We ran r²SCAN+rVV10 on NiVF₆ in R3̄ and found that its cell volume per atom is 11 Å³ per atom.
When Cs₂Tl₃Zn₂F₉ in I4/mmm is calculated with DFT-HSE06, the computed lowest direct bandgap is 4.99 eV.
When RbAuBr₂ in Pnma is calculated with DFT-HSE06, the computed energy band gap is 4.2 eV.
When CaAu₃Ge in P4/nmm is calculated with DFT-r2SCAN, the computed energy band gap is 0.0 eV.
When CoTaTe₂ in P2₁/c is calculated with DFT-PBE, the volumetric mass density is 8.38 g/cm^3, the E_compound − E_competing phases is 9 meV per atom, the atomization energy per atom is 4.82 eV atom⁻¹ and the electronic density of states at the Fermi level N(E_F) is 0.50 per eV per atom.
When BiNbO4 (P-1) is measured, the optical gap is 3.36 eV (at an unstated temperature, by diffuse reflectance, on a polycrystal). We ran DFT-HSE06 on BiNbO₄ in I4₁/amd and found that its computed lowest direct bandgap is 4.33 eV.
We ran the Hubbard-I limit (on PBEsol, with multiplets scaled as the lanthanides' are) on Pu2O3 in P-3m1 and found that its f-ion valence in the Hubbard-I approximation is 3 and its energy cost of promoting an electron from the occupied bands into the f states within Hubbard-I is 5.3 eV.
We ran the learned potential PET-MAD, at its own relaxed structure and not DFT's on Li₄Ag₃Cu₄O₉ in C2/m and found that its MLIP-relaxed volume is 10.71 Å³ per atom, its ML-potential energy of formation for structures optimised with the same potential is -0.935 eV atom⁻¹ and its MLIP energy above competing phases (MLIP-relaxed structures) is 113 meV per atom.
When LiAsO2 in C2/c is calculated with DFT-HSE06, the computed energy band gap is 5.1 eV.
When NaBrF₄ in I4/mcm is calculated with DFT-HSE06, the computed lowest direct bandgap is 4.85 eV.
When IrPSe in P2₁3 is calculated with DFT-r2SCAN, the incompressibility is 187 GPa.
We ran r²SCAN+U on MnPd₂O₆ in Pm and found that its computed lowest direct bandgap is 1.04 eV.